Computed values

[isotropic Eliashberg theory in r2SCAN] ScRuSi (scandium ruthenium silicide) [P6̄2m]: superconducting transition temperature from isotropic Eliashberg theory = 0.0 K [measured: ScRuSi (Pnma): superconducting temperature 2.35 K (with a transition spread from 2.0 to 2.9 K, from the heat capacity's jump, on a polycrystal)]
[HSE06, on the structure from r2SCANh, of the electrons alone, at long wavelengths] thortveitite-type cadmium pyroarsenate: n (HSE06) = 1.790, HSE06-calculated refractive-index anisotropy Δn = 0.040
[r2SCAN+rVV10] CaSO4 [P6222]: E_f = -2.42 eV atom⁻¹ [measured: formation enthalpy -1423.7 kJ/mol, or -2.4593 eV/atom (soluble α, 298.15 K)]
[Boltzmann equation in r2SCAN+rVV10, with Mg's mass set to 200.6] MgHg₂Se₃ (magnesium mercury selenide) [Imm2], temperature: 300, mass of: Mg, mass: 200.6: average lattice thermal conductivity at 300 K (BTE, r2SCAN) with the atomic mass of one element changed = 0.63 W/m-K, largest principal value of the r2SCAN BTE lattice thermal conductivity tensor at 300 K with the mass of one element artificially altered = 0.71 W/m-K, lowest directional κL at 300 K (r2SCAN, phonon BTE, mass of one element altered) = 0.54 W/m-K, lattice thermal conductivity anisotropy κ_max/κ_min at 300 K with one element's mass changed (BTE, r2SCAN) = 1.33, κ_lat (avg., isotopically pure, 300 K, r2SCAN-BTE, mass of one element modified) = 0.63 W/m-K, average phonon linewidth-to-frequency ratio at 300 K from the r2SCAN Boltzmann transport equation with the mass of one element modified = 7.54 %
[r²SCAN] Sr2RuTaO6 [P21/c]: net magnetization = 0.10 μB per atom
[r²SCAN] Y₃ZrN₄ (yttrium zirconium nitride) [R3̄m], (011̄5) slab: γ_surf = 1.61 J m⁻²
[r²SCAN] beta-hafnium molybdate(221̄) surface [C2/c] (remark: perhaps lowered by a distortion): γ_surf = 0.66 J m⁻²
[r²SCAN] PrAuIn [P-62m]: average volume per atom = 24.8 Å3/atom [measured: volume 23.93 Å³/atom (diffraction)]
[HSE06] Li7TaO6 [R3] (remark: without LO-TO splitting): top zone-centre optical mode = 768 cm-1
[r2SCAN+U] CoFe₃(PO₄)₄ [Pm]: D_calc = 3.68 g/cm³, energy above the convex hull of competing phases = 20 meV/atom
[r²SCAN] Ba₂AmZrO₆ (barium americium zirconium oxide) [P4/mmm]: D_calc = 7.35 g/cm³, energy above the convex hull of competing phases = 37 meV/atom, E_coh = 6.21 eV atom⁻¹
[r²SCAN] Fe2Pd [Fd-3m], (331) surface: γ_surf = 2.11 J m⁻²
[r2SCAN+rVV10] Bi₄Sb₃Te [Pm]: second-highest principal plasma energy divided by the highest = 0.78, solar absorption efficiency of a flat surface = 18 %, visible light transmittance of a film 10 nm thick = 14 %, plasmonic figure of merit −ε′/ε″ at 633 nm = 1.53, reflectance (633 nm) = 85 %, 633 nm reflectivity contrast between light polarizations = 3 points
[r²SCAN] NpRu6Al5 [C2/m]: net magnetization = 0.12 μB per atom
[Boltzmann equation in r2SCAN] Ag₃In₂GaSe₆ (silver indium gallium selenide) [C2]: maximum-to-minimum directional phonon thermal conductivity ratio at 300 K from the r²SCAN functional = 1.22, lattice thermal conductivity along the least conductive direction at 300 K (r2SCAN) = 0.57 W/m-K, average frequency-normalised phonon broadening at 300 K at the r2SCAN level = 6.0 %, isotropic average of the lattice thermal conductivity tensor at 300 K (Boltzmann transport, r2SCAN meta-GGA) = 0.64 W/m-K
[r²SCAN] AgScO2 [P63/mmc]: lattice thermal conductivity along the most conductive direction at 300 K (BTE, r2SCAN) = 33.60 W/m-K, increase in κL from natural abundance to isotopically pure at 300 K in r2SCAN = 0.53 %